Calculated properties

optB88-vdW run on Mg3RuNi2In3 [P-62m] finished: formation enthalpy = -0.1 eV/atom
DFT-r2SCAN run on orthorhombic K2PdSe2 [Cmc21, No. 36] (remark: doubtful) finished: hole eff. mass (directional harmonic avg.) = 1.608 mₑ
DFT-HSE06 run on tetragonal Al2GeSe [I-42d, No. 122], (001) in-plane biaxial strain of +2% finished: calculated minimum vertical band gap = 1.879 eV
DFT-r2SCAN run on BaSrAuSb [F-43m] finished: average volume per atom = 33 A^3/atom
WC run on tetragonal NaAgCdGeSe4 [I-4, No. 82] finished: average volume per atom = 27 A^3/atom
PET-OMat-S (machine-learned potential) run on rhombohedral Sc3Ga2Al2N7 [R-3m, No. 166] finished: elastic stiffness c44 = 130.4 GPa, polycrystalline Poisson's ratio ν (Hill average) = 0.226, polycrystalline longitudinal elastic wave velocity vl = 8.957 km s⁻¹, polycrystalline transverse sound velocity = 5.327 km s⁻¹, θD from the mean sound velocity = 811.2 K
MACE-MPA-0 (machine-learned potential) run on V6CuAu [Pm-3] finished: formation enthalpy = 0.0 eV/atom
HSE06+BSE run on cubic GaSbO4 (gallium antimonate) [F-43m, No. 216] finished: EB of the lowest-lying direct exciton = 1.407 eV
rVV10 run on LiH3SO [C2/m] finished: me* = 0.49 mₑ
DSH run on orthorhombic CaIn2O4 (calcium indium oxide) [Cmcm, No. 63] finished: calculated minimum vertical band gap = 4.441 eV; vs experiment: CaIn2O4 (orthorhombic, Pnma): band gap = 3.88 eV (powder, diffuse reflectance)
DFT-r2SCAN run on SrAg5 [F-43m], at 1.5 GPa (remark: without LO-TO splitting) finished: maximum zone-center phonon frequency (no LO-TO splitting) = 224 1/cm
DFT-r2SCAN run on trigonal TiWAu [P-3m1, No. 164] finished: density of states within about 0.2 eV of the Fermi energy = 0.810 states/eV per atom, orientationally averaged unscreened plasma frequency = 3.731 eV, ab-plane unscreened plasma frequency = 3.221 eV, c-axis Drude plasma frequency = 4.583 eV, product of resistivity and electron mean free path, averaged over directions = 12.66 10⁻¹⁶ Ω m², ρλ perpendicular to the c-axis = 15.13 10⁻¹⁶ Ω m²
optB88-vdW run on Li2MgZnH6 [R3] finished: hole eff. mass (directional harmonic avg.) = 1.989 mₑ
DFT-PBEsol run on triclinic Sn3Pb5O12 [P1, No. 1], biaxially strained by +1% in the (001) plane, cell otherwise fixed (remark: doubtful) finished: static dielectric constant ε0 = 27
DFT-r2SCAN run on trigonal ordered Hf0.5Ti0.5SnC2 [P3m1, No. 156], (11-20) in-plane biaxial strain of -3% finished: lowest q = 0 optical phonon frequency ν_opt (minus sign if imaginary) = 58.09 1/cm, relative permittivity εr (electronic contribution, averaged over directions) = 10.81, directionally averaged long-wavelength refractive index = 3.288
HSE12 run on orthorhombic ordered Cd0.25Mg0.75S [Pmm2, No. 25] finished: calculated minimum vertical band gap = 4.010 eV
DFT-HSE06 run on rhombohedral ordered Mg0.75Zn0.25S0.5Se0.5 [R3m, No. 160] finished: calculated minimum vertical band gap = 3.172 eV
DSH run on monoclinic InSe (indium(II) selenide) [C2/m, No. 12], (100) in-plane biaxial strain of -0.75% finished: calculated minimum vertical band gap = 2.252 eV; vs experiment: unstrained InSe (rhombohedral, R3m): smallest direct gap = 1.35 eV
DFT-HSE06 run on tetragonal barium dioxide finished: calculated energy gap = 3.8 eV
PET-OMAD-S (machine-learned potential) run on HfNi5 [Cmmm], +1.5% biaxial strain in the (100) plane finished: lowest q = 0 optical phonon frequency ν_opt (minus sign if imaginary) = 127.8 1/cm
PET-MAD-S 1.6 (machine-learned potential) run on trigonal SrBeSbH [P3m1, No. 156], under uniaxial strain of +3% in the [0001] direction finished: lowest q = 0 optical phonon frequency ν_opt (minus sign if imaginary) = 114.8 1/cm
PET-MAD-S 1.6 (machine-learned potential) run on tetragonal MgAl2SnAs4 [I-42m, No. 121] finished: elastic stiffness c44 = 39.94 GPa, highest phonon frequency at q = 0 for the cell used in the calculation = 350.0 1/cm, polycrystalline Poisson's ratio ν (Hill average) = 0.285, polycrystalline longitudinal elastic wave velocity vl = 4.918 km s⁻¹, polycrystalline transverse sound velocity = 2.697 km s⁻¹, θD from the mean sound velocity = 305.2 K
DFT-PBEsol run on KNa2P [Pmmn] (remark: without LO-TO splitting) finished: maximum zone-center phonon frequency (no LO-TO splitting) = 230 1/cm
DFT-HSE06 run on tetragonal La3CuGa2 [P4/mmm, No. 123] finished: average volume per atom = 26 A^3/atom